Simulation summary

| crystal | symmetry | system | experiment | theory | remark | result |
|---|---|---|---|---|---|---|
| Pb₇Bi₄Se₁₃ | C2/m | uniaxial strain ε = -1% along [100] | unstrained Pb7Bi4Se13 (C2/m): volume = 28.80 Å³/atom (300 K, diffraction) | LDA | - | mean atomic volume 27.5 Å³/atom |
| LuScSi₂O₇ | C2 | pressurized to 8 GPa | - | PBEsol | doubtful | conduction-band effective mass 0.65 m₀ |
| Na2CuF4 | P21/c | +0.75% biaxial strain in the (100) plane | - | PBEsol | doubtful | hole effective mass (harmonic mean over directions) 7.779 m₀ |
| GaB₃P₄ | Amm2 | ordered, space group Ima2 | - | r²SCAN | doubtful: it includes the strain energy of another functional's geometry | energy relative to the ordered P4̄3m structure 7.538 meV atom⁻¹ |
| KPb2PF2 | P-6m2 | at 2 GPa | - | PET-OMat-S (machine-learned potential) | - | mean atomic volume 22.3 Å³/atom |
| HfSSe | - | ultrathin sheet, in the PtSSe lattice | - | PBE | - | E_vac − E_VBM 5.58 eV |
| NaBr₂F | P4/mmm | - | - | revTPSS | - | calculated E_g^dir 1.018 eV |
| Pt₂NiPdGe₂Si₂ | Pm | - | - | PBEsol | - | shortest Ge–neighbor distance in the first coordination shell 2.437 Å; d_max from Ge to its first coordination shell 2.598 Å |